First-principles data

At the PBE+D3 level, La2LuAlO6 [C2/m] shows a calculated smallest direct gap of 3.859 eV. According to PBE, Li2TaNbO6 [R3, #146] (+0.8% uniaxial strain along [1-100]) has a calculated smallest direct gap of 3.528 eV. According to SCAN, LiAsF6 [R-3, #148] has a calculated smallest direct gap of 6.430 eV. Experiment gives TiO2 (anatase, I41/amd) at ambient pressure a smallest direct gap of 3.5 eV. According to GFN1-xTB (tight binding), TiO2 [Pca21, #29] (at 6 GPa) has a calculated smallest direct gap of 2.026 eV. According to HSE06@PBE, LaYAl2O6 [R32] (-1.6% biaxial strain in the (0001) plane) has a calculated smallest direct gap of 6.600 eV. Experiment gives PbFCl (P4/nmm) a band gap of 5.2 eV (single crystal, reflection spectroscopy). According to HSE06@PBE, matlockite PbFCl has a calculated smallest direct gap of 4.527 eV. At the PBE0@PBE level, WTeO6 [P21/c, #14] shows a calculated smallest direct gap of 4.160 eV. According to LDA, GaTaO4 [Cmc21] has a calculated smallest direct gap of 2.352 eV. At the B3LYP level, Sb2SSeTe [R3m, #160] (+0.75% biaxial strain in the (0001) plane) (remark: doubtful: the step to a band edge, which was taken from another method's bands, may not hold here) shows a calculated smallest direct gap of 0.989 eV. According to r2SCAN, In5PAs4 [I-4m2, #119] (-1.5% uniaxial strain along [110]) has a calculated smallest direct gap of 0.208 eV. At the RPBE+SOC level, a two-dimensional crystal of GeGaSbTe4 (+3.6% biaxial strain in its plane) shows a calculated smallest direct gap of 0.463 eV. At the LDA level, TlAlSiO4 [P63, #173] shows a calculated smallest direct gap of 4.102 eV. According to HSE06@PBE, Ga2BP3 [Imm2, #44] has a calculated smallest direct gap of 1.907 eV. At the HSE06@PBE level, vacancy-ordered double perovskite Rb2SnBr6 shows a calculated smallest direct gap of 2.302 eV. According to PBE0, YPbPI2 [P-6m2, #187] has a calculated smallest direct gap of 1.955 eV. At the HSE06 level, In2AlP3 [P3m1, #156] shows a calculated smallest direct gap of 1.980 eV. At the HSE06@PBE level, a sheet of Mg2H2O3 (+1.5% biaxial strain in its plane) shows a calculated smallest direct gap of 4.259 eV. At the PBE+D3(BJ) level, cubic Li3Bi (-1.2% biaxial strain in the (001) plane) shows a calculated smallest direct gap of 1.442 eV. At the PBEsol level, Cs2TlBiBr6 [Fm-3m] (-1.5% biaxial strain in the (001) plane) shows a calculated smallest direct gap of 1.488 eV. According to HSE06@PBE, LaYO3 [P-3m1, #164] (+0.5% biaxial strain in the (10-10) plane) has a calculated smallest direct gap of 5.749 eV. In experiments on CdZn3O4 (alloy, P63mc), the band gap is 2.46 eV (film, near-band-edge luminescence). According to PBE0@PBE, CdZn3O4 [P3m1, #156] has a calculated smallest direct gap of 2.299 eV. According to PBE+D3, MgCd2S2Se [P3m1, #156] (-2.4% biaxial strain in the (11-20) plane, other dimensions held) has a calculated smallest direct gap of 1.194 eV. In experiments on ZnS (P63mc), the band gap is 3.84 eV (6H). At the HSE06@PBE level, 6H-ZnS [P63mc, #186] shows a calculated smallest direct gap of 3.187 eV. At the PBEsol level, HfZrO4 [P-4m2, #115] (+1.6% uniaxial strain along [001], other dimensions held) shows a calculated smallest direct gap of 4.339 eV.